Sc3Ga2N5 in I-4m2, tetragonal | DFT-HSE06 | computed smallest direct gap: 3.224 eV
MgZn3Se4 in P-43m | evGW0@r2SCAN | computed smallest direct gap: 3.199 eV
AlSBr in P21/m, monoclinic, on the lattice of AlSCl | DD-RSH-CAM | computed smallest direct gap: 4.864 eV
InGaSTe in Ima2, orthorhombic | DFT-PBEsol (remark: doubtful: the gap is so narrow that the bands may be crossed or inverted) | computed smallest direct gap: 0.146 eV
palmierite-type Ba3Nb2O8 in R-3m, rhombohedral | TASK | computed smallest direct gap: 6.289 eV
HgZnO2 in R-3m, -1.6% biaxial strain in the (10-10) plane | DD-r2SCANH (remark: doubtful: a label or description may not fit the structure that was computed) | computed smallest direct gap: 2.957 eV
SiGeC2 in P3m1, trigonal, at 2 GPa | DFT-HSE06 | computed smallest direct gap: 4.292 eV | harmonic mean of the directional hole effective masses: 0.553 m_e
NaYCo4O8 in F-43m, -2% biaxial strain in the (001) plane | DFT (LDA) | computed smallest direct gap: 0.801 eV
zinc metasilicate (ZnSiO3) in R-3c, rhombohedral | DFT-HSE06 | computed smallest direct gap: 5.786 eV | harmonic mean of the directional hole effective masses: 2.129 m_e
β-yttrium disilicate in C2/m, monoclinic | DFT-HSE06 | computed smallest direct gap: 6.624 eV
In2TiF6 in C2/m, monoclinic | DFT-HSE06 | computed smallest direct gap: 2.213 eV | median of the optical transition energies: 5.762 eV
HfZr3O8 in P422, tetragonal | rVV10 | computed smallest direct gap: 3.768 eV
Cd2Hg2ZnSe3S2 in Cm | TPSSh | computed smallest direct gap: 0.809 eV
hexagonal lithium peroxide in P63/mmc, hexagonal, +1.5% uniaxial strain along [1-100] | DD-r2SCANH | computed smallest direct gap: 6.625 eV | median of the optical transition energies: 15.12 eV; vs experimental value: unstrained LiO (P63/mmc): optical gap = 3.0 eV (powder, 295 K, UV/Vis diffuse reflectance)
RbZn2Cl5 in C2 | M05-2X | computed smallest direct gap: 8.351 eV
C4Cl3CoO4Ge in R3, rhombohedral, at 2 GPa | DD-RSH-CAM | computed smallest direct gap: 6.907 eV